PBE predicts that D022-TiGa3 (I4/mmm) has a N(E) within ~0.2 eV of E_F of 0.374 states/eV per atom, an average electron speed at the Fermi level of 5.417 10⁵ m/s, a direction-averaged Drude plasma frequency of 4.534 eV, an unscreened plasma energy in the basal plane of 4.699 eV, a Drude ħω_p (c-axis component) of 4.184 eV and a ⟨ρλ⟩ (orientational average) of 14.63 10⁻¹⁶ Ω m².

PBEsol gives InGa2AlAs4 (P-4m2) (-1.2% uniaxial strain along [100]) a conduction-band effective mass of 0.03 mₑ.

PBE+D3(BJ) gives γ-InSe (uniaxial strain ε = +2% along [11-20]) a c lattice constant of 24.77 Å, a ρ_calc of 5.443 g cm⁻³, an average nearest-neighbor distance of 2.662 Å, a minimum first-shell distance around In of 2.662 Å, a distance from indium to the furthest atom in its first coordination sphere of 2.795 Å and a mean lateral strain ε_lat of -0.580 %. In the lab, unstrained InSe (rhombohedral, R3m) shows a density of 5.59 g/cm³. In the lab, unstrained InSe (γ, R3m) shows c = 24.95 Å.

r2SCAN predicts that cotunnite-type CaH2 has a mean atomic volume of 11.8 Å^3/atom. Measurements on it find a volume of 12.23 Å³/atom (293 K, diffraction).

PBE gives a two-dimensional crystal of SnTaS2Te2 a vacuum work function of 5.15 eV.

HSE06@PBE gives Cs2PbO3 (No. 36) (at a pressure of 1 GPa) a calculated energy gap of 3.02 eV.

PBEsol predicts that Ga6P4SbAs (No. 6) has an orientationally averaged effective hole mass (harmonic average) of 0.153 mₑ.

r2SCAN gives Mg2CdSn5Se8 (No. 6) an orientationally averaged effective hole mass (harmonic average) of 1.014 mₑ.

PW91 gives PdO2 (P42/mnm) a N(E) within ~0.2 eV of E_F of 0.871 states/eV per atom.

LDA predicts that Mg2SnPI3 (No. 123) has a ρ_calc of 4.851 g cm⁻³, an average nearest-neighbor distance of 2.884 Å, a lattice parameter along the a axis of 5.871 Å, a c lattice constant of 5.751 Å and a mean I-site bond distance (CN = 4) of 2.915 Å.

r2SCAN predicts that half-Heusler LiMgBi (F-43m) has a B_0 of 35 GPa.

PET-OMat-S (machine-learned potential) predicts that NbNiSi (No. 216) has a mean atomic volume of 15.2 Å^3/atom.

PBEsol gives RuSi (No. 216) an E_f of 0.37 eV/atom. In the lab, RuSi (phase not stated) shows a formation enthalpy of -84.5 kJ/mol (298 K).

GFN1-xTB (tight binding) predicts that In3Ga2P5 (No. 160) (-3% isotropic strain within the (0001) plane) has a strain energy of 19.11 meV per atom and an average in-plane stress (tensile positive) of -4.300 GPa.

PBE gives GdVO4 (I41/amd) (+2% biaxial strain in the (001) plane) a mean atomic volume of 14.5 Å^3/atom. Experimentally, unstrained GdVO4 (I41/amd) has a volume of 13.63 Å³/atom (diffraction).

SevenNet-0 (machine-learned potential) predicts that cubic SrVO3 (Pm-3m) (+1% biaxial strain in the (111) plane) has a strain energy of 1.745 meV per atom and an average in-plane stress (tensile positive) of 2.332 GPa.